Computed values

formula  symmetry  method  average volume per atom [A^3/atom]  experimental value
Cs3Pr2PmSe6  C2/m  r2SCAN+rVV10  34.4  -
IrPt2Zn6  C2/m  r²SCAN  14.0  -
C4H9NOS2  P-1  r2SCAN+rVV10  9.7  -
Ba5CmO6  C2/m  r²SCAN  20.0  -
KCuSbCl6  P1  r2SCAN+rVV10  26.6  -
Ga2Ni6Sm3  Im-3m, cubic  r²SCAN  16.2  volume 16.45 Å³/atom (diffraction)
NaTl3W2O8  P-3m1  r²SCAN  17.9  -
BaCu6La2  P6/mmm, hexagonal  r²SCAN  21.7  -
BGe6V10  P-31m, trigonal  r²SCAN  13.2  -
H4KN2Rb  Pm, monoclinic  r2SCAN+rVV10  13.7  -
N3ZnZr6  P21/m, monoclinic  r²SCAN  16.0  -
La2Zn3Sn6  Cmcm  r²SCAN  25.1  -